WC run on ordered AlP0.75As0.25 in R3m, +1% uniaxial strain along [11-20], other dimensions held (remark: doubtful) finished: CBM effective mass = 0.33 m0
LDA run on ZnPb3 in P63/mmc finished: formation energy from the elements = 0.19 eV per atom
PBE run on SnGe2N4 in Imma, -0.75% biaxial strain in the (001) plane finished: a = 6.026 angstrom, lattice parameter b = 6.071 angstrom, unit-cell parameter c = 8.646 angstrom, ρ = 6.720 g/cc, mean nearest-neighbour (NN) spacing = 1.977 angstrom, shortest Sn–neighbor distance in the first coordination shell = 2.136 angstrom
PBEsol run on PtNi3 in Pmmm, +2.4% uniaxial strain along [010], other dimensions held finished: total magnetic moment per atom = 0.59 μ_B/atom; vs expt.: unstrained Ni0.75Pt0.25 (alloy): saturation moment per atom 0.44 μB
r2SCAN+rVV10 run on RuNi in P4/mmm, +3% shear strain between [001] and [100] finished: DOS near E_F (about ±0.2 eV) = 1.206 states/eV per atom, Fermi-surface average of v_F = 4.112 10⁵ m/s, energy relative to the unstrained structure = 6.510 meV atom⁻¹, shear stress = 5.845 GPa
MACE-MPA-0 (machine-learned potential) run on NiCu9 in P-6m2, +1% uniaxial strain along [11-20] finished: atomic volume = 11.9 Å³ per atom
PW91 run on PbFCl-type zirconium oxysulfide, +2% uniaxial strain along [110] finished: directionally averaged hole effective mass (harmonic mean) = 0.464 m0
MACE-MPA-0 (machine-learned potential) run on Sn5Si7 in P3m1 finished: B_0 = 66 GPa
PBEsol run on Fe5Ni in Cmmm, +1% uniaxial strain along [100] finished: a = 2.841 angstrom, lattice parameter b = 3.904 angstrom, unit-cell parameter c = 11.74 angstrom, ρ = 8.620 g/cc, mean nearest-neighbour (NN) spacing = 2.410 angstrom, shortest Ni–neighbor distance in the first coordination shell = 2.407 angstrom
MACE-MPA-0 (machine-learned potential) run on LiNbO3-type magnesium metasilicate, -2.4% uniaxial strain along [1-100] finished: energy relative to the unstrained structure = 6.064 meV atom⁻¹, applied uniaxial stress (σ > 0 for tension) = -9.513 GPa
PBEsol run on TiTaCo2Si2 in Pmn21, +1.5% uniaxial strain along [001] finished: a = 3.617 angstrom, lattice parameter b = 6.096 angstrom, unit-cell parameter c = 7.001 angstrom, ρ = 8.668 g/cc, mean nearest-neighbour (NN) spacing = 2.373 angstrom, shortest Ti–neighbor distance in the first coordination shell = 2.580 angstrom
PET-OMat-S (machine-learned potential) run on MAX-phase niobium gallium carbide finished: atomic volume = 14.8 Å³ per atom
LDA run on rock-salt InN in Fm-3m finished: B_0 = 189 GPa; vs expt.: bulk modulus 170 GPa (rocksalt)
r2SCAN run on ordered Cd0.5Zn0.5Te in P3m1 finished: relative energy vs. the P-4m2 polymorph = 12.90 meV atom⁻¹
r2SCAN run on ScGaO3 in R32, +1.2% biaxial strain in the (0001) plane finished: atomic volume = 10.8 Å³ per atom
PET-OMat-S+D3(BJ) (machine-learned potential) run on Sb6SeTe8 in Cm, +1.2% shear strain between [010] and [001] finished: energy relative to the unstrained structure = 0.464 meV atom⁻¹, shear stress = 0.398 GPa
PBEsol run on Na2Zn2SiSe in P4mm, +3% biaxial strain in the (001) plane finished: strain perpendicular to the (001) plane = -1.957 %
r2SCAN run on In3Li5O4 in P2 finished: formation energy from the elements = -1.41 eV per atom
PET-OMat-S (machine-learned potential) run on AlNbRu6 in P4/mmm finished: atomic volume = 14.4 Å³ per atom
MACE-MPA-0 (machine-learned potential) run on Sr2HfPbO6 in Fm-3m, at 3 GPa finished: atomic volume = 14.6 Å³ per atom
PBE run on ordered HgS0.5Se0.25Te0.25 in P3m1, P3m1 order with 40% unlike pairs finished: a = 4.400 angstrom, unit-cell parameter c = 14.48 angstrom, ρ = 7.340 g/cc, mean nearest-neighbour (NN) spacing = 2.649 angstrom
MACE-MPA-0 (machine-learned potential) run on In3Na5O4 in Pmm2 finished: atomic volume = 18.3 Å³ per atom
GFN1-xTB (tight binding) run on Ga5Al2SbAs6 in R3m finished: atomic volume = 24.0 Å³ per atom
PBE run on B20 cobalt monosilicide in P213, +1% biaxial strain in the (001) plane, other dimensions held finished: energy relative to the unstrained structure = 3.219 meV atom⁻¹, mean in-plane stress σ_∥ (positive = tensile) = 4.814 GPa
PET-OMAD-S (machine-learned potential) run on CdMg2ZnO4 in Amm2, -2.4% biaxial strain in the (001) plane finished: energy relative to the unstrained structure = 8.766 meV atom⁻¹, mean in-plane stress σ_∥ (positive = tensile) = -4.413 GPa
PET-OMat-S (machine-learned potential) run on Sb2S2Te in I4/mmm, at 2 GPa finished: lowest zone-center optical phonon frequency (negative if imaginary) = -64.22 cm-1
PET-MAD-S 1.6 (machine-learned potential) run on CsRbLiInCl6 in F-43m finished: formation energy from the elements = -1.95 eV per atom
HSE06@PBE run on Ga2AlP3 in P3m1 finished: computed E_gap = 2.17 eV
PBEsol run on W2MnB2 in P4/mbm finished: a = 5.743 angstrom, unit-cell parameter c = 3.156 angstrom, ρ = 14.17 g/cc, mean nearest-neighbour (NN) spacing = 2.131 angstrom; vs expt.: a = 5.786, c = 3.16 Å (diffraction)
PBEsol run on SrAl2TiO6 in P4/mmm (remark: doubtful: it includes the strain energy of another functional's geometry) finished: formation energy from the elements = -2.92 eV per atom
PBE run on ordered AgBr0.5I0.5 in C2/m, +3.6% shear strain between [010] and [100] finished: CBM effective mass = 0.18 m0
GLLB-SC run on ordered W0.25Mo0.75S0.75Te1.25 in Pm, at 4 GPa finished: directionally averaged hole effective mass (harmonic mean) = 2.131 m0